Simulation summary

[DFT (r2SCAN)] Sr2HfSnO6 in C2/m, F substituting for O (3-fold site), 4.17% F: lattice constant a = 10.04 Å, lattice constant b = 5.779 Å, lattice constant c = 5.805 Å, mean distance from the doped site to its 2 nearest neighbours = 2.275 Å, change in volume per atom = 1.987 %
[DFT (LDA)] HfZrC2 in Pmmn: lattice constant a = 3.259 Å, lattice constant b = 4.609 Å, lattice constant c = 6.519 Å
[DFT (PBEsol)] SrAg4SbBi in R3m, Hg_Ag (next to 9 Ag, 1 Bi, 3 Sb and 1 Sr), 1 out of 16: lattice constant a = 4.726 Å, lattice constant c = 25.16 Å, mean distance from the doped site to its 14 nearest neighbours = 3.157 Å, change in volume per atom = 0.644 %
[DFT (r2SCAN)] Ge3Si in R3m, Al_Ge (next to 4 Ge), 1 out of 21: lattice constant a = 3.960 Å, lattice constant c = 19.54 Å, mean distance from the doped site to its 4 nearest neighbours = 2.452 Å, change in volume per atom = 0.380 %
[DFT (PBEsol)] HfSiC2 in Cmc21, Ga_Si, +1.5% biaxial strain in the (10-10) plane (indexed on the ordered cell), 1 in 8: lattice constant a = 3.396 Å, lattice constant b = 5.756 Å, lattice constant c = 10.87 Å, mean distance from the doped site to its 4 nearest neighbours = 2.095 Å, change in volume per atom = 0.546 %
[DFT (PBEsol)] CdHgBe2S4 in P3m1: lattice constant a = 3.730 Å, lattice constant c = 12.75 Å, density = 4.964 g/cm³, mean distance to the nearest neighbour = 2.230 Å, shortest distance between two atoms = 2.047 Å
[DFT (r2SCAN)] Ru3Pt in Pmm2, Zn_Pt, 12.5% Zn doping: lattice constant a = 2.736 Å, lattice constant b = 4.319 Å, lattice constant c = 4.715 Å, mean distance from the doped site to its 12 nearest neighbours = 2.692 Å, change in volume per atom = -0.340 %
[DFT (PBE)] PtSiS in P213: lattice constant a = 5.841 Å, density = 8.509 g/cm³, mean distance to the nearest neighbour = 2.295 Å, shortest distance between two atoms = 2.236 Å
[DFT (PBEsol)] LaPd5 in P6/mmm: lattice constant a = 5.299 Å, lattice constant c = 4.425 Å; vs observed: a = 5.3, c = 4.431 Å (diffraction)
[PBE+D3(BJ)] ZrSnSSe3 in P3m1, Br_Se (site 2 of 3), biaxial ε∥ = -1% on (0001), doping level 1/12: lattice constant a = 3.722 Å, lattice constant c = 12.09 Å, mean distance from the doped site to its 3 nearest neighbours = 2.805 Å, change in volume per atom = 0.355 %
[DFT (PBEsol)] In3GaAs2Sb2 in Pm: lattice constant a = 7.600 Å, lattice constant b = 4.382 Å, lattice constant c = 7.635 Å
[DFT (PBEsol)] SrScB4C4 in P4/m: lattice constant a = 5.339 Å, lattice constant c = 3.569 Å
[DFT (PBE)] GeYSbTe4, As_Te (next to 3 Ge and 3 Sb) in a sheet, 1 out of 16: lattice constant a = 4.306 Å, height between the outermost atoms = 10.80 Å, mean distance from the doped site to its 6 nearest neighbours = 2.933 Å, change in area per atom = -1.149 %
[DFT (PBE)] CuAl5S8 in F-43m: lattice constant a = 10.02 Å
[r2SCAN+D3(BJ)] WMoS4 in P-6m2, Cl_S (next to 3 Mo), 6.25% Cl doping: lattice constant a = 3.176 Å, lattice constant c = 12.36 Å, mean distance from the doped site to its 3 nearest neighbours = 2.528 Å, change in volume per atom = 0.449 %
[PBE+D3(BJ)] gamma-InSe in R3m, Zn substituting for In (site 1 of 2), 1 in 14: lattice constant a = 4.026 Å, lattice constant c = 24.41 Å, mean distance from the doped site to its 4 nearest neighbours = 2.516 Å, change in volume per atom = -1.985 %